First-principles data

| Crystal | Space group | System | Theory | Remark | Result | experimental value |
|---|---|---|---|---|---|---|
| La3FeO6 | #36 | - | r2SCAN | - | energy of formation -3.30 eV/atom | - |
| Y2Sc2Ge2N | #139 | - | r2SCAN | - | lattice constant a 4.305 Å; lattice constant c 15.13 Å; density 5.059 g/cm³; mean distance to the nearest neighbour 2.490 Å | - |
| Rb2MoBr5I | #107 | - | SevenNet-l3i5 (machine-learned potential) | without LO-TO splitting | top optical phonon 215 cm-1 | - |
| Hf2Mo3Fe | R-3m | - | PBEsol | - | density of states within about 0.2 eV of the Fermi level 0.837 states/eV per atom; spin polarisation near the Fermi level 10.30 %; largest spin moment on one atom 1.267 μB | - |
| C9H11NO3 | P1 | at 1 GPa | PET-MAD-S 1.6+D3(BJ) (machine-learned potential) | - | volume 8.4 Å³/atom | C9H11NO3 (P1) at ambient pressure: volume 9.32 Å³/atom (173 K, diffraction) |
| carbon dioxide | #136 | at 1.5 GPa | HSE06+D3 | - | lattice constant a 4.133 Å; lattice constant c 4.648 Å; density 1.841 g/cm³; mean distance to the nearest neighbour 1.161 Å; shortest distance from C to its first shell of neighbours 1.161 Å; longest distance from C to its first shell of neighbours 1.161 Å | CO2 (dry ice, Pa-3) at ambient pressure: density 1560 kg/m³ |
| TiNb2Cu | #99 | - | MS-B86bl | - | calculated band gap 0.00 eV | - |
| Ag2Co8Ni | C2/m | - | PBEsol | - | calculated band gap 0.00 eV | - |